DFT-PBEsol predicts that ordered Ba₀.₅Ca₀.₅AuP in P3̄m1, no. 164 has a mean atomic volume of 22.4 Å³ per atom. DFT-PBEsol gives VW in Fd3̄m, no. 227 (+0.75% equibiaxial strain in (111)) a mean atomic volume of 14.4 Å³ per atom. r2SCAN+D4 predicts that La₂AgCuSi₂ in P6̄m2, no. 187 has a mean atomic volume of 22.4 Å³ per atom. r2SCAN+rVV10 predicts that ordered Ba₀.₅Sr₀.₅NbO₃ in Fm3̄m, no. 225 (pressurized to 10 GPa) has a mean atomic volume of 12.8 Å³ per atom. optB88-vdW predicts that TiPdGe in P6̄2m, no. 189 has a mean atomic volume of 16.0 Å³ per atom. In the lab, it shows a volume of 15.52 Å³/atom (293 K, diffraction). DFT (LDA) predicts that Y₂AgO₂ in I4/mmm, no. 139 has a mean atomic volume of 17.1 Å³ per atom. PET-OMAD-S+D3(BJ) (machine-learned potential) predicts that wurtzite BP in P63mc (+0.5% biaxial strain in the (10-10) plane) has a mean atomic volume of 11.4 Å³ per atom. When unstrained BP (F-43m) is measured, the volume is 11.77 Å³/atom (diffraction). DFT-r2SCAN gives WGaAl₂ in I4/mmm, no. 139 a mean atomic volume of 14.9 Å³ per atom. MACE-MPA-0 (machine-learned potential) predicts that Pd₂AgSn in P4/mmm, no. 123 has a mean atomic volume of 17.5 Å³ per atom. DFT-HSE06 predicts that Ti₂ZrVGe₂ in P4̄m2, no. 115 (-1% equibiaxial strain in (001)) has a mean atomic volume of 16.5 Å³ per atom. PET-OMat-S (machine-learned potential) gives SrHOI in P6₃mc, no. 186 (pressurized to 1.5 GPa) a mean atomic volume of 22.2 Å³ per atom. DFT-r2SCAN predicts that Al₄N₃P in P3m1, no. 156 has a mean atomic volume of 12.5 Å³ per atom. DFT-r2SCAN gives MgGa4 in I4/m a mean atomic volume of 18.0 Å³ per atom. SevenNet-0 (machine-learned potential) predicts that BaO in F4̄3m, no. 216 has a mean atomic volume of 28.0 Å³ per atom. DFT-PBEsol predicts that CuAl₂Se₃I in Cm, no. 8 has a mean atomic volume of 24.7 Å³ per atom. PET-MAD-S 1.6 (machine-learned potential) gives ordered Cd₀.₅Hg₀.₂₅Zn₀.₂₅Te in R3m, no. 160 a mean atomic volume of 33.6 Å³ per atom. MACE-MPA-0 (machine-learned potential) gives TiAl5 in C2/m a mean atomic volume of 16.1 Å³ per atom. SevenNet-l3i5 (machine-learned potential) predicts that Gd₃InO in P4̄m2, no. 115 has a mean atomic volume of 22.8 Å³ per atom. DFT-r2SCAN gives Ag₂CuSnS₄ in Fmm2, no. 42 a mean atomic volume of 22.1 Å³ per atom. DFT-PBEsol gives BaRhPO₆ in P312, no. 149 a mean atomic volume of 13.3 Å³ per atom. DFT-r2SCAN gives ordered Mg₀.₇₅Hg₀.₂₅S₀.₅Se₀.₅ in R3m, no. 160 a mean atomic volume of 25.3 Å³ per atom. DFT-HSE06 predicts that Ni₇Ag in Fm3̄m, no. 225 (remark: doubtful) has a mean atomic volume of 12.2 Å³ per atom. PET-OMAD-S (machine-learned potential) predicts that ordered Sc₀.₅Ga₀.₅N in Cm, no. 8 (ε_[010] = +1%, uniaxial) has a mean atomic volume of 12.4 Å³ per atom. rVV10 gives R-Nb₂O₅ in C2/m, no. 12 (ε_[001] = -3%, uniaxial) a mean atomic volume of 14.1 Å³ per atom. In the lab, unstrained Nb2O5 (C2/m) shows a volume of 14.64 Å³/atom (diffraction).